DFT results

[PBE] SnPbBa2O6 in P4/mmm, +1% biaxial strain in the (001) plane (remark: doubtful): density of electronic states g(E) within roughly 0.2 eV on either side of the Fermi level = 0.061 states/eV per atom
[r²SCAN] NiPtFe2 in Cmmm, -3% biaxial strain in the (010) plane: density of electronic states g(E) within roughly 0.2 eV on either side of the Fermi level = 0.517 states/eV per atom, spin polarization near EF = -48.05 %, largest on-site spin moment = 2.921 Bohr magnetons
[PBE] Ru2Co in P-3m1, on the lattice of CoAl2: density of electronic states g(E) within roughly 0.2 eV on either side of the Fermi level = 1.525 states/eV per atom, avg. Fermi velocity vF = 3.467 10⁵ m/s, spin polarization near EF = -15.28 %, largest on-site spin moment = 1.535 Bohr magnetons
[vdW-DF] MoZrS4 in P-6m2 (remark: doubtful): density of electronic states g(E) within roughly 0.2 eV on either side of the Fermi level = 0.126 states/eV per atom
[r2SCAN+rVV10] NiRu3 in Cmc21, -3% uniaxial strain along [001], other dimensions held: density of electronic states g(E) within roughly 0.2 eV on either side of the Fermi level = 0.981 states/eV per atom
[PBEsol] Co6TaTi in P4/mmm: density of electronic states g(E) within roughly 0.2 eV on either side of the Fermi level = 1.132 states/eV per atom
[PBE] Co3La2 in Cmce, -1% biaxial strain in the (001) plane: density of electronic states g(E) within roughly 0.2 eV on either side of the Fermi level = 0.941 states/eV per atom, spin polarization near EF = -27.29 %, largest on-site spin moment = 0.944 Bohr magnetons, elastic strain energy = 0.704 meV atom⁻¹, mean biaxial stress (tension positive) = -0.574 GPa [experiment: unstrained Co3La2 (Cmce): ordered moment = 0.35 μB (powder, for Co, neutron diffraction)]
[PBEsol] BiTe in R-3m, +2.25% biaxial strain in the (0001) plane: density of electronic states g(E) within roughly 0.2 eV on either side of the Fermi level = 0.604 states/eV per atom, mean biaxial stress (tension positive) = 1.341 GPa
[r²SCAN] RhRu5 in P-6m2: density of electronic states g(E) within roughly 0.2 eV on either side of the Fermi level = 0.851 states/eV per atom
[PBE] MoWO2S2 in P-6m2, at 2 GPa: density of electronic states g(E) within roughly 0.2 eV on either side of the Fermi level = 0.113 states/eV per atom
[PBEsol] ordered Sn0.5Ge0.5Pb3 in P-42m: density of electronic states g(E) within roughly 0.2 eV on either side of the Fermi level = 0.256 states/eV per atom
[revPBE] NiCo2Ru in Pmm2: density of electronic states g(E) within roughly 0.2 eV on either side of the Fermi level = 1.192 states/eV per atom, avg. Fermi velocity vF = 2.357 10⁵ m/s, spin polarization near EF = -9.26 %, largest on-site spin moment = 1.826 Bohr magnetons
[rev-vdW-DF2] ordered PdGe0.5Si0.5 in Pmc21, -1.5% biaxial strain in the (001) plane: density of electronic states g(E) within roughly 0.2 eV on either side of the Fermi level = 0.240 states/eV per atom
[PBEsol] SbNbTe4 in Cmmm: density of electronic states g(E) within roughly 0.2 eV on either side of the Fermi level = 0.467 states/eV per atom
[LDA] FeBr2, sheet, +4% biaxial strain in its plane: density of electronic states g(E) within roughly 0.2 eV on either side of the Fermi level = 1.534 states/eV per atom, spin polarization near EF = -100 %, largest on-site spin moment = 3.333 Bohr magnetons
[r²SCAN] In2Ru3Mn3C2 in P4mm: density of electronic states g(E) within roughly 0.2 eV on either side of the Fermi level = 0.470 states/eV per atom, spin polarization near EF = -25.35 %, largest on-site spin moment = 3.260 Bohr magnetons